[r2SCAN] monoclinic niobium pentoxide in C2: effective hole mass mh* along the direction of largest mass = 4.43 mₑ, vertical energy spacing from the valence band edge to the next band below = 1.10 eV, minimum interband spacing to the next-higher band over near-edge electron states = 0.89 eV, minimum energy spacing between the highest and second-highest valence bands near the band edge = 0.94 eV, n-type Nv*K* = 2.2
[r2SCAN+rVV10] tetragonal NaTlAl2Te4 in I422: static dielectric constant κ = 19.6
[at 0 K, r2SCAN+D4] rhombohedral LiAgV2O6 in R3: largest linear electro-optic coefficient at constant strain = 11.99 pm/V, maximum clamped electro-optic figure of merit n³r = 172.8 pm/V, largest clamped electro-optic figure of merit n³r/ε with ε along the field = 11.35 pm/V
[r2SCAN+rVV10] BiMnTe2I in R3m: largest atomic magnetic moment = 4.52 μB, μ0M = 0.00 T, ferromagnetic stabilization energy relative to the lowest competing magnetic order = -2 meV per magnetic atom
[r2SCAN] Sr2CeTa2N6 in I4/mmm: net magnetic moment μ = 0.00 μ_B/atom
[r2SCAN with spin-orbit coupling] tetragonal PbIn2Te4 in I-4: ΔE_valley (VBM, r2SCAN) = 64 meV
[r2SCAN+rVV10] monoclinic Al2SeS2 in Cc: conduction-band effective mass = 0.57 mₑ
[PBEsol] SrAu4Tl in F-43m: ω_log = 5.5 meV, intrinsic London penetration depth = 60 nm, ξ0 (clean limit) = 80 nm, relative spread of the superconducting gap Δk across the Fermi surface = 33 %, twice the first moment of the Eliashberg function α²F(ω) = 52 meV²
[r2SCAN+rVV10] monoclinic magnesium oxalate in P21/c: net magnetic moment μ = 0.00 μ_B/atom
[HSE06] orthorhombic ordered Mg0.75Cd0.25O in Cmmm: net magnetic moment μ = 0.00 μ_B/atom
[r2SCAN] GaPH2Br2 in Imm2: net magnetic moment μ = 0.00 μ_B/atom
[linear response in PBEsol] AcTc4Si2 in Cmmm: electron-phonon coupling constant = 0.64
[r2SCAN+D4] CuAuCl4 in C2/c: E_form = -0.53 eV atom⁻¹
[r2SCAN+D4] trigonal Sc3AsO6 in P-3 (remark: without LO-TO splitting): ω_max(Γ) = 780 cm-1
[HSE06, on the structure from r2SCAN+rVV10] hexagonal aluminum fluoride in P6/mmm: high-frequency dielectric constant (HSE06) = 1.76
[r2SCAN] cubic Th2C in Fd-3m: total solar absorptance of a smooth, flat surface = 40 %, plasmonic quality factor −ε1/ε2 at 633 nm = 0.26, reflectance R at λ = 633 nm = 59 %, visible light transmission (VLT) at 10 nm film thickness = 28 %, reflectance contrast between polarisations at 633 nm = 0 points, intermediate-to-maximum principal plasma frequency ratio = 1
[r2SCAN] trigonal Li2ZnSe2 in P3m1: net magnetic moment μ = 0.00 μ_B/atom
[HSE06] BaZnSiO4 in I-4: calculated E_gap = 5.64 eV
[HSE06] cubic BaSrCaMoO6 in F-43m: E_form = -2.68 eV atom⁻¹
[PBEsol] cubic LiNiAlSi in F-43m: E_form = -0.42 eV atom⁻¹
[HSE06+D3] WZ gallium arsenide: E_form = -0.41 eV atom⁻¹ [expt.: GaAs (F-43m): formation enthalpy = -71 kJ/mol (298 K)]
[r2SCAN] tetragonal Nb5Ge2B in I4/mcm: E_form = -0.54 eV atom⁻¹
[r2SCAN] cubic PrCu2In in Fm-3m: volume = 19.5 Å³ per atom [expt.: volume = 19.40 Å³/atom (diffraction)]
[r2SCAN] orthorhombic LuSI in Pmmn: effective hole mass mh* along the direction of largest mass = 1.27 mₑ, hole DOS mass = 0.73 mₑ, vertical energy spacing from the valence band edge to the next band below = 0.25 eV, minimum energy spacing between the highest and second-highest valence bands near the band edge = 0.19 eV
[r2SCAN] SrSn3 in Pm-3m: density = 6.49 g/cc, E_coh = 3.26 eV atom⁻¹, D(EF) = 0.245 per eV per atom
[r2SCAN+rVV10] monoclinic Hg2UO4 in P2/m: effective hole mass mh* along the direction of largest mass = 1.32 mₑ, hole DOS mass = 1.04 mₑ, vertical energy spacing from the valence band edge to the next band below = 0.71 eV, minimum energy spacing between the highest and second-highest valence bands near the band edge = 0.55 eV, maximum-to-minimum intralayer mh* ratio = 1.2, hole effective mass along the lightest in-plane direction = 0.95 mₑ
[r2SCAN+rVV10] tetragonal cesium strontium fluoride in I4/mcm: E_form = -3.72 eV atom⁻¹
[r2SCAN+rVV10] monoclinic ScTh2Te4 in C2/m: volume = 32.1 Å³ per atom
[PBEsol] tetragonal BaNiSn3 in I4mm: phonon-limited resistivity along the most conductive direction at 300 K = 17.36 μΩ·cm, ρ_max/ρ_min over crystal directions = 1.44, phonon-limited electrical resistivity at 77 K from the Ziman formula = 3.75 μΩ·cm, phonon-limited temperature coefficient of resistivity α (300 K) = 0.35 % per K, Drude relaxation time at 300 K = 14.5 fs, unscreened plasma energy ħω_p calculated with the PBEsol functional = 4.18 eV
[HSE06] monoclinic Na3InSiS4 in P21: calculated minimum direct band gap = 3.10 eV
[r2SCAN+rVV10] cubic K2CuSbCl6 in Fm-3m: E_form = -1.46 eV atom⁻¹
[r2SCAN+rVV10] triclinic potassium pentafluorodistannate(II) in P-1: E_form = -2.64 eV atom⁻¹